Calculated properties

DFT (PBEsol) run on RuCu₉Al₂ intermetallic [P-3m1, no. 164], pressurized to 2.5 GPa finished: mean atomic volume = 11.8 A^3/atom
DFT (PBE) run on Al₃BIn₂N₆ [P3m1, no. 156] (remark: doubtful: the gap is so narrow that the bands may be inverted) finished: electron effective mass m* = 0.19 m_e
DFT (PBE) run on Sc2LuAl3O9 [Cmmm] finished: mean atomic volume = 9.8 A^3/atom
r2SCAN meta-GGA run on calcium gallium tin hydride (CaGaSnH) [P3m1, no. 156] finished: mean atomic volume = 20.3 A^3/atom; vs experiment: volume = 20.68 Å³/atom (diffraction)
DFT (PBEsol) run on orthorhombic Br₃CsPb finished: mean atomic volume = 36.7 A^3/atom; vs experiment: volume = 39.83 Å³/atom (diffraction)
DFT (PBE) run on magnesium zinc oxide (MgZnO₂) [Pmn2₁, no. 31], under uniaxial strain of -1.6% in the [001] direction finished: strain energy = 1.104 meV atom⁻¹, applied uniaxial stress (σ > 0 for tension) = -1.783 GPa
DFT-LDA run on cobalt nickel boride (CoNi₂B₃) [C2/m, no. 12], pressurized to 3 GPa finished: mean atomic volume = 7.5 A^3/atom
HSE06@PBE run on zinc hafnium phosphide (ZnHfP₂) [R3m, no. 160] finished: calculated lowest direct bandgap = 2.428 eV